DFT results

formula; symmetry; system; measured; functional; remark; result
MoSe2; -; two-dimensional (2D) nanosheet, +1.2% in-plane uniaxial strain perpendicular to the shortest lattice vector; -; GFN1-xTB (tight binding); doubtful; direction-averaged hole mass mh (harmonic mean) 1.942 m_0
orthorhombic TaZr2WSi4; Pmmm, #47; -; -; DFT (PBEsol); -; "density 8.514 g/cm3; mean distance to the closest neighbouring atom 2.601 angstrom; lattice parameter a 3.642 angstrom; cell length b 4.650 angstrom; c 7.597 angstrom; average distance from the W site to its 4 nearest neighbors 2.563 angstrom"
tetragonal ZrTi2CN2; I4/mmm, #139; -4.5% (110) biaxial strain; -; SevenNet-0 (machine-learned potential); -; mean atomic volume 10.2 Å³ per atom
orthorhombic AgW4; Fmmm, #69; +1.2% (001) biaxial strain; -; DFT (PBEsol); -; electronic DOS in a window of about ±0.2 eV centered on the Fermi energy 0.561 states/eV per atom
Cd2SSe; Pmn21; -; -; revPBE; -; lowest Γ-point phonon frequency excluding acoustic modes (imaginary reported as negative) 41.12 cm⁻¹
tetragonal BiMgLaSb; P4/nmm, #129; -; -; DFT (PBE); -; computed bandgap energy 0.00 eV
Ga4Al2P3As3; Cm; -; -; DFT (PBE); -; mean atomic volume 22.2 Å³ per atom
tetragonal GaAgTe2; I-42d, #122; -; volume = 29.51 Å³/atom (diffraction); DFT (PBEsol); -; mean atomic volume 30.0 Å³ per atom
trigonal BiSb5Se6; P3m1, #156; -; -; MACE-MPA-0+D3(BJ) (machine-learned potential); -; B0 42 GPa
Ge3Si3N8; P-6; +1.5% biaxial strain in the (0001) plane, other dimensions held; -; DFT (PBE); doubtful; direction-averaged hole mass mh (harmonic mean) 2.945 m_0
rhombohedral In2PSb; R3m, #160; -; -; r2SCAN meta-GGA; -; mean atomic volume 30.3 Å³ per atom
rhombohedral Ga3YB3; R3m, #160; -; -; MACE-MPA-0 (machine-learned potential); without LO-TO splitting; top zone-centre optical mode 927 cm⁻¹
cubic ZnMo3N; Pm-3m, #221; -; -; PET-OMat-S (machine-learned potential); -; B0 238 GPa
hexagonal NbSTe; P-6m2, #187; -; -; DFT-LDA; doubtful: it includes the strain energy of another functional's geometry; ΔHf -0.83 eV/atom
hexagonal SnCdSe2; P-6m2, #187; -; -; rVV10; -; mean atomic volume 34.6 Å³ per atom
orthorhombic AlInN2; Pna2_1, #33; uniaxial ε_[010] = +2%, ε⊥ = 0; -; r2SCAN meta-GGA; -; "mean distance to the closest neighbouring atom 1.967 angstrom; shortest N–X distance (X in the first shell) 1.896 angstrom; maximum first-shell N–neighbour separation r_max 1.915 angstrom"
trigonal Al2NP; P3m1, #156; -0.75% (0001) biaxial strain; -; HSE06+D3(BJ); -; computed bandgap energy 0.16 eV
monoclinic Sn3Ge2SiN8; Pm, #6; +2% (001) biaxial strain; -; r2SCAN meta-GGA; -; computed bandgap energy 1.33 eV
trigonal Pt3WSSe7; P3m1, #156; -; -; PET-OMat-S (machine-learned potential); doubtful: it includes the strain energy of another functional's geometry; ΔHf -0.33 eV/atom
hexagonal NbTaN2; P-6, #174; -1.5% (0001) biaxial strain; -; DFT (PBEsol); -; "electronic DOS in a window of about ±0.4 eV centered on the Fermi energy 0.132 states/eV per atom; strain-induced change in total energy 10.85 meV per atom; average in-plane normal stress (+ tensile, − compressive) -10.23 GPa"
tetragonal SnNb2Ba3O9; P4/mmm, #123; at 4 GPa; -; DFT (PBE); -; electronic DOS in a window of about ±0.4 eV centered on the Fermi energy 0.201 states/eV per atom
diamond cubic Si; -; -; band gap = 1.1 eV (bulk); DFT (PBEsol); -; computed bandgap energy 0.46 eV
rhombohedral AlZn; R-3m, #166; -; -; r2SCAN meta-GGA; -; lowest Γ-point phonon frequency excluding acoustic modes (imaginary reported as negative) 136.5 cm⁻¹
cubic Mg7CaSi4; P-43m, #215; -; -; PET-OMAD-S+D3(BJ) (machine-learned potential); -; ΔHf -0.19 eV/atom
orthorhombic RhCr2B2; Pnnm, #58; -; -; DFT (PBE); -; ΔHf -0.36 eV/atom
rhombohedral FeBi2ScO6; R3, #146; +2.25% (0001) biaxial strain, out-of-plane dimension fixed; -; HSE06 hybrid DFT; not the ground state; computed bandgap energy 3.52 eV
cubic CsPbBr3; Pm-3m; +1.5% uniaxial strain along [110]; -; PET-OMAD-S (machine-learned potential); -; "strain-induced change in total energy 0.303 meV per atom; uniaxial normal stress (compression negative) 0.161 GPa"
MoSb; P-6m2; -; -; DFT (PBE); -; lowest Γ-point phonon frequency excluding acoustic modes (imaginary reported as negative) 227.9 cm⁻¹
monoclinic AlGaInP3; Cm, #8; at 4 GPa; -; GW (G₀W₀@PBE); -; computed minimum direct energy gap 2.319 eV
rhombohedral NbNaO3; R3m, #160; +4.5% shear deformation between [1-100] and [11-20]; -; DFT (PBEsol); doubtful; direction-averaged hole mass mh (harmonic mean) 1.591 m_0
wurtzite ZnSe; P6_3mc, #186; -; ZnSe (zinc blende, F-43m): highest zone-centre phonon = 205 cm⁻¹ (powder, 300 K, Raman scattering); PET-MAD-S 1.6 (machine-learned potential); without LO-TO splitting; top zone-centre optical mode 208 cm⁻¹
cubic PtRb2H6; Fm-3m, #225; -; -; DFT (PBEsol); -; B0 16 GPa